DFT results

HSE predicts that SrZnCl4 in I4_1/a, no. 88 has a calculated least direct gap of 6.06 eV. HSE predicts that HgZnSn2As4 in I-4, no. 82 has a calculated least direct gap of 0.09 eV. HSE gives β-zinc pyrovanadate a calculated least direct gap of 3.80 eV. HSE predicts that CsNaTiO3 in Cmcm, no. 63 has a calculated least direct gap of 5.30 eV, a calculated band gap with spin-orbit coupling of 5.24 eV, a density of 4.37 g/cm³ and an energy above competing phases of 12 meV/atom. HSE gives Sc2MoO6 in P4_2/mnm, no. 136 a calculated least direct gap of 3.08 eV. HSE predicts that Ba2ZnSb2 in Ibam, no. 72 has a calculated least direct gap of 0.99 eV. HSE gives double perovskite lanthanum zinc titanate a calculated least direct gap of 4.69 eV. In the lab, it shows a band gap of 3.9 eV (powder, diffuse reflectance). HSE gives tetradymite-type Sb2Te2S a calculated least direct gap of 0.64 eV. r²SCAN0 predicts that Mg3V2O8 in Cmce has a calculated least direct gap of 6.24 eV, a density of 3.59 g/cm³ and an energy above competing phases of -27 meV/atom. As measured, it has an optical gap of 3.85 eV (fundamental absorption boundary, optical absorption) and a density of 3.473 g/cm³ (orthorhombic, calculated crystallographic density). HSE gives perovskite NdRhO3 (remark: 4f levels left out) a calculated least direct gap of 2.29 eV. HSE gives Sc3GaS6 in R3 a calculated least direct gap of 2.62 eV. HSE gives HgIn2O4 in Fd-3m a calculated least direct gap of 1.68 eV. r²SCAN gives akimotoite (magnesium metasilicate) in R-3, no. 148 a calculated least direct gap of 7.23 eV. Experimentally, MgSiO3 (enstatite, Pbca) has a band gap of 8.8 eV (300 K, normal-incidence specular reflectance). HSE gives tin dioxide (SnO2) in P3_121, no. 152 a calculated least direct gap of 3.75 eV, a density of 4.53 g/cm³ and an energy above competing phases of 355 meV/atom. As measured, SnO2 (P42/mnm) has a band gap of 3.6 eV (n-type). As measured, SnO2 (tetragonal, P42/mnm) has a density of 7 g/cm³. HSE gives orthorhombic indium molybdate a calculated least direct gap of 5.66 eV, a density of 3.68 g/cm³ and an energy above competing phases of -87 meV/atom. HSE predicts that InNb3O9 in P2_1/m, no. 11 has a calculated least direct gap of 4.13 eV and a calculated band gap with spin-orbit coupling of 4.02 eV. HSE gives As2TeSe2 in C2/m, no. 12 a calculated least direct gap of 1.14 eV. HSE predicts that magnesium cyanamide (MgCN2) in R-3m, no. 166 has a calculated least direct gap of 5.94 eV. HSE predicts that SrO3 in Aea2, no. 41 has a calculated least direct gap of 4.40 eV. HSE gives TiSn2O6 in P4_2/mnm, no. 136 a calculated least direct gap of 3.58 eV, a density of 6.15 g/cm³ and an energy above competing phases of 39 meV/atom. HSE gives thallium indium disulfide-III a calculated least direct gap of 2.01 eV. In experiments on TlInS2 (layered, C2/c), the smallest direct gap is 2.58 eV (10 K, absorption and reflection spectroscopy). HSE predicts that Ca2Pt3O8 in R-3m, no. 166 has a calculated least direct gap of 3.08 eV. HSE predicts that SrBi2O6 in P-31m, no. 162 has a calculated least direct gap of 2.90 eV and a calculated band gap with spin-orbit coupling of 2.79 eV. As measured, SrBi2O6 (P-31m) has an optical gap of 1.93 eV (diffuse reflectance). HSEsol gives TaIBr4 in Pmmn, no. 59 a calculated least direct gap of 2.95 eV, a density of 4.12 g/cm³ and an energy above competing phases of 45 meV/atom. HSE gives ZnGaAlO4 in Imma, no. 74 a calculated least direct gap of 5.18 eV. HSE gives Cr2Ta2O11 in R-3m, no. 166 a calculated least direct gap of 3.15 eV. r²SCAN gives CdSi2O5 in Pbam a calculated least direct gap of 4.33 eV. HSE predicts that ordered InAs0.5P0.5 in P-4m2, no. 115 has a calculated least direct gap of 0.83 eV, a density of 5.15 g/cm³ and an energy above competing phases of 7 meV/atom. r²SCAN+U predicts that sodium ferrite (NaFeO2) in P4_12_12, no. 92 has a calculated least direct gap of 3.56 eV. HSE predicts that tetradymite Bi2Te2S has a calculated least direct gap of 0.78 eV. Experiment gives it a band gap of 0.22 eV (polycrystal, from the Seebeck coefficient against temperature). HSE predicts that Ra2MnS3 in Pnma, no. 62 has a calculated least direct gap of 2.96 eV and a calculated band gap with spin-orbit coupling of 2.96 eV. HSE predicts that half-Heusler ZrPdSn has a calculated least direct gap of 1.46 eV.